| Compound | Space group | Case | Theory | Remark | Result | measured |
|---|---|---|---|---|---|---|
| Fr$_3$RbCu$_4$ | Pmmm, No. 47 | -1% biaxial strain in the (001) plane | DFT (r2SCAN) | - | unit-cell parameter a 4.267 angstrom; b 6.040 angstrom; c lattice constant 12.24 angstrom; mass per unit volume 5.308 g/cm^3; mean NN distance 3.667 angstrom; maximum first-shell bond length around copper 4.404 angstrom | - |
| PtTl$_2$F$_6$ | P$\bar{3}$m1, No. 164 | - | TPSS | - | computed energy band gap 2.4 eV | - |
| LaKSeTe | R3m, No. 160 | on the lattice of LaTlSeTe | hybrid DFT (HSE06) | - | computed direct gap E$_g$,dir 2.928 eV; G$_{Hill}$ 18.36 GPa; VRH-averaged elastic modulus E 45.98 GPa; single-crystal elastic constant C11 62.79 GPa; single-crystal elastic constant C12 19.01 GPa; single-crystal elastic constant C13 18.46 GPa | - |
| LaCuO$_2$ | P6$_3$/mmc, No. 194 | - | TASK | - | computed energy band gap 3.3 eV | - |
| HfGeSi4N8 | Pm | - | GFN1-xTB (tight binding) | - | volume per atom 12 Å³ per atom | - |
| GeSiO3 | P2/c | - | SCAN+rVV10 | doubtful: the cell isn't fully relaxed | formation enthalpy -2.3 eV atom⁻¹ | - |
| fcc elemental iron | - | -0.5% uniaxial strain along [110] | MEAM (force field) | - | volume per atom 12 Å³ per atom | unstrained Fe (Fm-3m): volume = 11.58 Å³/atom (diffraction) |
| Ti5Te4 | I4/m | +1.6% biaxial strain in the (100) plane | r²SCAN-L | - | DOS near E$_F$ (about ±0.2 eV) 0.828 states/eV per atom | - |
| Ti4Ag3AuCd8 | I4/mmm | - | MACE-MPA-0 (machine-learned potential) | without LO-TO splitting | maximum zone-center phonon frequency (no LO-TO splitting) 176 cm⁻¹ | - |
| CaSn$_3$ | Pm$\bar{3}$m, No. 221 | - | MACE-MPA-0 (machine-learned potential) | - | isotropic aggregate V$_P$ 3.296 km/s; polycrystalline shear wave velocity 1.714 km/s; Debye characteristic temperature from elastic data 189.9 K | - |
| Sc$_4$RhNi$_2$Zn | R$\bar{3}$m, No. 166 | - | r²SCAN+rVV10 | - | volume per atom 16 Å³ per atom | - |
| α-elemental boron | R$\bar{3}$m, No. 166 | +1.6% uniaxial strain along [11-20] | DFT (r2SCAN) | - | effective mass of electrons 0.63 m0 | unstrained B (β-rhombohedral, R-3m): electron mass = 4.5 m_e |